Computed values

Calculations on Sr2CoTcO6 (space group P-1) with r2SCAN+U (remark: the magnetic order is undecided) yield a largest atomic moment of 2.61 μB, a magnetisation of 0.19 T, a size of the spin polarisation at Fermi level of 100 % and a lead of parallel spins over the best other order of 2 meV per magnetic atom. With r2SCAN+rVV10, we obtain for 2H-TaTe2 (space group P63/mmc) a volume of 27.6 Å³/atom. Measurements on TaTe2 (C2/m) find a volume of 26.32 Å³/atom (diffraction). Calculations on FeNiP (space group P-62m) with r2SCAN meta-GGA yield a largest atomic moment of 2.65 μB and a size of the spin polarisation at Fermi level of 8 %. Calculations on Ac2InSe4I (space group Pbam) with r2SCAN meta-GGA yield a volume of 30.0 Å³/atom. Calculations on ZnV2O6 (space group I4/mmm) with r2SCAN+U yield a density of 1.79 g/cm³ and an energy above competing phases of 29 meV/atom. Experimentally, ZnV2O6 (C2) has a density of 4.38 g/cm³ (single crystal, X-ray density). Calculations on MnFe2O4 (space group C2/m) with r2SCAN+U yield a formation energy of -1.79 eV/atom. In the lab, MnFe2O4 (spinel, Fd-3m) shows a formation enthalpy of -293.5 kcal/mol (298 K, galvanic cell EMF). With r2SCAN+rVV10, we obtain for KTi2VO6 (space group C2/m) a computed least direct gap of 0.69 eV. With r2SCAN meta-GGA, we obtain for KAgO2 (space group C2/m) a density of 4.57 g/cm³, an energy above competing phases of 14 meV/atom and a cohesive energy of 3.12 eV/atom. Calculations on Sr2MnP2 (space group Ibam) with r2SCAN meta-GGA yield a net magnetic moment of 0.00 μB/atom. Calculations on LiMn3CrO8 (space group R3m) with r2SCAN+U yield a density of 4.31 g/cm³ and an energy above competing phases of 25 meV/atom. With r2SCAN meta-GGA, we obtain for CdPt3S4 (space group Pmmm) a formation energy of -0.51 eV/atom. With r2SCAN+rVV10, we obtain for ilmenite AgBiO3 a formation energy of -0.71 eV/atom.